{"formula": "AlInCu2S2Se2", "sg": "C2, No. 5", "xc": "PBEsol", "volume per atom [Å3/atom]": 20.9}
{"formula": "CsBiN", "sg": "C2/m", "xc": "PBEsol", "volume per atom [Å3/atom]": 36.3}
{"formula": "Sn2BaO3", "sg": "Cmcm, No. 63", "xc": "vdW-DF2", "volume per atom [Å3/atom]": 22.8}
{"formula": "Fe2W3MnB4", "sg": "Amm2, No. 38", "xc": "PBEsol", "volume per atom [Å3/atom]": 9.9}
{"formula": "HgZn3Pd4La2", "sg": "C222, No. 21", "xc": "MACE-MPA-0 (machine-learned potential)", "volume per atom [Å3/atom]": 20.6}
{"formula": "Pb2NaLiBr5Cl", "sg": "P1, No. 1", "xc": "HSE06", "volume per atom [Å3/atom]": 31.3}
{"formula": "GaIn2Bi2SbSe9", "sg": "Cm, No. 8", "xc": "HSE06+D3", "volume per atom [Å3/atom]": 26.8}
{"formula": "Al3ZnCo2", "sg": "P4/mmm, No. 123", "xc": "r2SCAN+rVV10", "volume per atom [Å3/atom]": 12.4}
{"formula": "Cu2Sr3Ba", "sg": "C2/m, No. 12", "xc": "PET-OMat-S (machine-learned potential)", "volume per atom [Å3/atom]": 39.1}
{"formula": "LuRb3F6", "sg": "C2/m, No. 12", "xc": "PBEsol", "volume per atom [Å3/atom]": 20.4}
{"formula": "Rh2W", "sg": "P2_1/m, No. 11", "xc": "PBEsol", "volume per atom [Å3/atom]": 14.1}
{"formula": "Ag2CuVTe4", "sg": "P-42m", "xc": "r2SCAN", "volume per atom [Å3/atom]": 30.2}
{"formula": "NbCs2I6", "sg": "Fm-3m, No. 225", "xc": "PET-OMAD-S (machine-learned potential)", "volume per atom [Å3/atom]": 40.1}
{"formula": "SrCa3Zr4N8", "sg": "C2/m", "xc": "PBEsol", "volume per atom [Å3/atom]": 13.2}
{"formula": "BaSrBiCl", "sg": "Cm", "xc": "r2SCAN", "volume per atom [Å3/atom]": 38.4}
{"formula": "VTiS4", "sg": "I4_1md, No. 109", "xc": "PBEsol", "volume per atom [Å3/atom]": 17.8}
{"formula": "Au2RhSr8", "sg": "C2/m, No. 12", "xc": "BEEF-vdW", "volume per atom [Å3/atom]": 42.8}
{"formula": "Ga6Cu2AsP3Te4", "sg": "Fmm2, No. 42", "xc": "r2SCAN", "volume per atom [Å3/atom]": 23.9}
{"formula": "orthorhombic CuGeO3", "xc": "rev-vdW-DF2", "volume per atom [Å3/atom]": 12.1, "experimental value": "volume = 11.98 Å³/atom (diffraction)"}
{"formula": "MgZr6Sn", "sg": "P-6m2", "xc": "PET-OMat-S (machine-learned potential)", "volume per atom [Å3/atom]": 22.5}
{"formula": "Na2CdSiSe4", "sg": "I-42m", "xc": "PBEsol", "volume per atom [Å3/atom]": 23.2}
{"formula": "B2O3-II", "xc": "PET-OMAD-S (machine-learned potential)", "volume per atom [Å3/atom]": 7.5, "experimental value": "B2O3 (P3121): volume = 9.05 Å³/atom (diffraction)"}
{"formula": "ZnPd5", "sg": "C2/m, No. 12", "xc": "MACE-MPA-0 (machine-learned potential)", "volume per atom [Å3/atom]": 15.2}
{"formula": "PdCaSeO6", "sg": "P312, No. 149", "xc": "HISS", "volume per atom [Å3/atom]": 11.8}
{"formula": "AlIn8", "sg": "I4/mmm, No. 139", "xc": "r2SCAN", "volume per atom [Å3/atom]": 25.3}
{"formula": "Ga6P5As", "sg": "P31m, No. 157", "xc": "r2SCAN", "volume per atom [Å3/atom]": 20.6}
{"formula": "orthorhombic InAgS2", "xc": "r2SCAN+D4", "volume per atom [Å3/atom]": 24.3, "experimental value": "volume = 24.22 Å³/atom (diffraction)"}
{"formula": "Pd7ZrAs2", "sg": "I4/mmm, No. 139", "xc": "PET-OMat-S (machine-learned potential)", "volume per atom [Å3/atom]": 16.9}
{"formula": "ScNiGa2", "sg": "Cmcm", "xc": "HSE06", "volume per atom [Å3/atom]": 15.4, "experimental value": "volume = 15.59 Å³/atom (diffraction)"}
{"formula": "SrCaIrPtSn4", "sg": "Amm2", "xc": "BEEF-vdW", "volume per atom [Å3/atom]": 24.7}
{"formula": "LiNa3C4N4", "sg": "Pm, No. 6", "xc": "PBEsol", "volume per atom [Å3/atom]": 24.0}
{"formula": "Y3AsS2", "sg": "P-3m1, No. 164", "xc": "PET-MAD-S 1.6 (machine-learned potential)", "volume per atom [Å3/atom]": 22.3}